Within hybrid DFT (HSE06), RhCu2In (P4/mmm) is found to have an average volume per atom of 14.4 Å3/atom.
Within DFT (PBEsol), Au3In (Pm-3m) is found to have an E_form of -0.11 eV/atom.
Within hybrid DFT (HSE06), Mo2SSe3 (C2/m) (on the lattice of Zr2SSe3) is found to have a calculated energy gap of 0.00 eV.
Cs2CaCd2Te4 (C2/m) was studied in WC, where its average volume per atom equals 36.9 Å3/atom.
In the lab, AsO2 (Pnma) shows a volume of 13.63 Å³/atom (diffraction). Within r²SCAN+D3(BJ)-ATM, AsO2 (arsenic dioxide) (Im-3m) is found to have an average volume per atom of 11.2 Å3/atom.
antiperovskite Y3TlC (Pm-3m) was studied in DFT (PBEsol) (remark: without LO-TO splitting), where its maximum zone-center phonon frequency (no LO-TO splitting) equals 322 1/cm.
Within hybrid DFT (HSE06), Ti2GaC (R3m) (remark: without LO-TO splitting) is found to have a maximum zone-center phonon frequency (no LO-TO splitting) of 674 1/cm.
PbZn2HgSe2Te2 (Cm) was studied in DFT (PBEsol), where its E_form equals -0.32 eV/atom.